First-principles data

Compound; Space group; Case; Method; Remark; Result; measured
scheelite-type calcium molybdate; I41/a, No. 88; +1% biaxial strain in the (001) plane; GGA-PBEsol; -; "lattice constant a 5.262 Å; lattice constant c 11.22 Å; density 4.276 g/cm³; mean distance to the nearest neighbour 1.888 Å; shortest distance from O to its first shell of neighbours 1.782 Å; longest distance from O to its first shell of neighbours 1.782 Å"; "unstrained CaMoO4 (scheelite, I41/a): a = 5.226, c = 11.43 Å (298 K, X-ray diffraction); unstrained CaMoO4 (tetragonal 4/m, I41/a): density 4255 kg/m³ (single crystal)"
LuAlB2O6; R-3, No. 148; -; HSE; -; "lattice constant a 4.677 Å; lattice constant c 15.11 Å; density 5.561 g/cm³; mean distance to the nearest neighbour 1.517 Å; shortest distance from B to its first shell of neighbours 1.375 Å; longest distance from B to its first shell of neighbours 1.375 Å"; -
Sc4BSb2; I4/mmm, No. 139; -; r²SCAN; -; "lattice constant a 4.558 Å; lattice constant c 14.84 Å; density 4.678 g/cm³; mean distance to the nearest neighbour 2.492 Å"; -
Li2CaAg2P2; R-3m, No. 166; -; r²SCAN; -; "lattice constant a 4.313 Å; lattice constant c 22.75 Å; density 4.508 g/cm³; mean distance to the nearest neighbour 2.603 Å; shortest distance from Li to its first shell of neighbours 2.541 Å; longest distance from Li to its first shell of neighbours 3.352 Å"; -
NiTa2Cl12; P-1; -; r2SCAN+rVV10; -; "lattice constant a 6.016 Å; lattice constant b 6.497 Å; lattice constant c 10.59 Å; density 4.011 g/cm³; mean distance to the nearest neighbour 2.336 Å; shortest distance from Ta to its first shell of neighbours 2.263 Å"; -
nitrogen; R-3c, No. 167; -; HSE06+D3; -; "lattice constant a 9.464 Å; density 1.105 g/cm³; mean distance to the nearest neighbour 1.102 Å; shortest distance from N to another atom 1.102 Å"; N2 (face-centred cubic, Pa-3): density 1.026 g/cm³ (single crystal)
In2TeSe; Ima2, No. 46; -; GGA-PBEsol; -; "lattice constant a 6.873 Å; lattice constant b 8.165 Å; lattice constant c 8.161 Å; density 6.327 g/cm³; mean distance to the nearest neighbour 2.877 Å"; -
Mg2CuInS4; I-42m, No. 121; -; r²SCAN; -; "lattice constant a 5.605 Å; lattice constant c 11.15 Å; density 3.369 g/cm³; mean distance to the nearest neighbour 2.378 Å"; -
MoWSb3; Cm, No. 8; at 4 GPa; r²SCAN; -; "lattice constant a 14.44 Å; lattice constant b 3.371 Å; lattice constant c 10.38 Å; density 10.38 g/cm³; mean distance to the nearest neighbour 2.705 Å; shortest distance from W to its first shell of neighbours 2.680 Å"; -
Ga3B2SbN3As3; P31m, No. 157; at 4.5 GPa; r²SCAN; -; "lattice constant a 5.988 Å; lattice constant c 5.538 Å; density 5.982 g/cm³; mean distance to the nearest neighbour 1.895 Å; shortest distance from N to its first shell of neighbours 1.515 Å; longest distance from N to its first shell of neighbours 2.314 Å"; -
Hf5Pd; Cmmm, No. 65; -0.5% uniaxial strain along [100]; r²SCAN; -; "lattice constant a 4.879 Å; lattice constant b 15.14 Å; lattice constant c 3.343 Å; density 13.43 g/cm³; mean distance to the nearest neighbour 2.889 Å; shortest distance from Pd to its first shell of neighbours 2.793 Å"; -
HfZrTi2Mn2Ru2; P-4m2, No. 115; -; GGA-PBEsol; -; "lattice constant a 4.373 Å; lattice constant c 6.183 Å; density 9.513 g/cm³; mean distance to the nearest neighbour 2.676 Å"; -
CuO2F; C2221, No. 20; -; GGA-PBEsol; doubtful; lattice constant a 5.727 Å; -
BaIn2O4; P21/m, No. 11; +0.8% biaxial strain in the (100) plane; r²SCAN; -; "lattice constant a 6.368 Å; lattice constant b 4.393 Å; lattice constant c 8.160 Å; density 6.405 g/cm³; mean distance to the nearest neighbour 2.242 Å; shortest distance from In to its first shell of neighbours 2.156 Å"; -
CdMnS2; Cm, No. 8; +0.5% biaxial strain in the (100) plane; GGA-PBEsol; -; "lattice constant a 6.803 Å; lattice constant b 4.028 Å; lattice constant c 6.943 Å; density 4.283 g/cm³; mean distance to the nearest neighbour 2.394 Å; shortest distance from Cd to its first shell of neighbours 2.501 Å"; -
Pb2NbTaO6; P4/mmm, No. 123; at 12 GPa; r²SCAN; -; "lattice constant a 3.986 Å; lattice constant c 7.980 Å; density 10.27 g/cm³; mean distance to the nearest neighbour 2.145 Å; shortest distance from O to its first shell of neighbours 1.973 Å; longest distance from O to its first shell of neighbours 2.017 Å"; -
Y2Cu4As5; I4/mmm, No. 139; -0.8% uniaxial strain along [110]; r²SCAN; -; "lattice constant a 3.920 Å; lattice constant c 25.36 Å; density 6.875 g/cm³; mean distance to the nearest neighbour 2.596 Å; shortest distance from As to its first shell of neighbours 2.433 Å; longest distance from As to its first shell of neighbours 3.031 Å"; -
Pd3NiSn2Sb6; R-3; -; r²SCAN; -; "lattice constant a 9.181 Å; lattice constant c 11.16 Å; density 8.230 g/cm³; mean distance to the nearest neighbour 2.634 Å; shortest distance from Sn to its first shell of neighbours 2.683 Å; longest distance from Sn to its first shell of neighbours 2.880 Å"; -
Ca5Pb4Al; P4/mmm, No. 123; -; r²SCAN; doubtful: the k-mesh, or the interpolation on it, may be too coarse; "lattice constant a 3.734 Å; lattice constant c 20.74 Å"; -
beta-acetonitrile (C2H3N); -; at 4 GPa; HSE06+D3; -; "lattice constant a 5.496 Å; lattice constant b 4.899 Å; lattice constant c 7.239 Å; density 1.399 g/cm³; mean distance to the nearest neighbour 1.110 Å; shortest distance from N to its first shell of neighbours 1.153 Å"; C2H3N (Cmc21): a = 6.187, b = 5.282, c = 7.887 Å (206 K, diffraction, on the paper's own axes)
CaSc2Pt3; P4/mmm; -; r²SCAN; -; "lattice constant a 3.322 Å; lattice constant c 10.29 Å; density 10.46 g/cm³; mean distance to the nearest neighbour 2.837 Å; shortest distance from Pt to its first shell of neighbours 2.758 Å; longest distance from Pt to its first shell of neighbours 3.322 Å"; -
Zn3InAlSe6; R3; -; HSE; -; "lattice constant a 6.973 Å; lattice constant c 19.66 Å; density 4.885 g/cm³; mean distance to the nearest neighbour 2.429 Å"; -
SnHg3Se4; I-42m, No. 121; -; HSE; -; "lattice constant a 6.332 Å; lattice constant c 12.62 Å; density 6.801 g/cm³; mean distance to the nearest neighbour 2.715 Å; shortest distance from Sn to its first shell of neighbours 2.880 Å; longest distance from Sn to its first shell of neighbours 2.880 Å"; -
wolframite nickel tungstate; -; at 2 GPa; r²SCAN; -; "lattice constant a 4.565 Å; lattice constant b 5.643 Å; lattice constant c 4.905 Å; density 8.057 g/cm³; mean distance to the nearest neighbour 1.880 Å; shortest distance from Ni to its first shell of neighbours 2.024 Å"; NiWO4 (P2/c): a = 4.599, b = 5.661, c = 4.907 Å (powder, on the paper's own axes)